We ran DD-PBE0 on CuCN (space group R3m) and found that its calculated E_g^dir is 4.330 eV. We ran v2-sregTM on V3S2Te4 (space group P3m1) (spins ferromagnetic) and found that its net magnetization is 0.34 μB/atom. We ran LDA (VWN) on fcc Fe (space group Fm-3m) (-0.5% uniaxial strain along [110]) and found that its net magnetization is 2.43 μB/atom. In experiments on Fe (fcc, Fm-3m), the saturation moment per atom is 2.5 μB (film, metastable fcc, epitaxial, high-spin, lattice constant 3.65 A). When double perovskite Ba2CdWO6 is calculated with GGA-PBEsol, the mass density is 7.652 g/cm^3, the nearest-neighbor distance averaged over all atoms is 2.160 Å, the lattice parameter along the a axis is 8.334 Å and the average distance from the Cd site to its 6 nearest neighbors is 2.245 Å. When Ca2MgAg4Al3 (space group P-4m2) is calculated with r2SCAN meta-GGA, the atomic volume is 21.3 Å3/atom. We ran rVV10 on CO2 (space group Pbcn) (-1.5% biaxial strain in the (100) plane) and found that its m_e* is 0.71 m₀. When NaAuTe2 (space group C2/m) is calculated with SOGGA, the atomic volume is 30.7 Å3/atom. We ran WC on ScInGe (space group Cmcm) and found that its calculated bandgap energy is 0.00 eV. When CaRuPb2O6 (space group R-3) (R-3 order with 50% unlike pairs) is calculated with MACE-MPA-0 (machine-learned potential), the ΔE_f is -1.53 eV atom⁻¹. We ran HSE06 hybrid DFT on TaRu2Al5 (space group I4/mmm) (at 6 GPa) and found that its calculated bandgap energy is 0.00 eV. When HgZn3Se4 (space group I-42m) is calculated with GGA-PBEsol, the elastic stiffness constant C13 is 51.71 GPa, the elastic stiffness constant C33 is 80.70 GPa, the elastic stiffness constant C44 is 33.73 GPa, the ν_H is 0.326, the v_L (polycrystal) is 3.886 km s⁻¹ and the aggregate shear-wave velocity V_S is 1.974 km s⁻¹. When BaAl (space group P-1) is calculated with GGA-PBEsol, the atomic volume is 33.9 Å3/atom. When NaAgSe (space group Cmme) (on the lattice of NaAgS) is calculated with PBEsol+D3(BJ), the calculated bandgap energy is 2.05 eV. When PbZnSSe (space group Cm) is calculated with MACE-MPA-0 (machine-learned potential), the B_0 is 20 GPa. When CaB6 (space group Pm-3m) is calculated with r2SCAN meta-GGA, the B_0 is 155 GPa. In experiments on it, the bulk modulus is 170 GPa (powder, synchrotron XRD in a diamond anvil cell at room temperature). When Ti2Nb3Co5 (space group P4/mmm) is calculated with GGA-PBEsol, the B_0 is 217 GPa.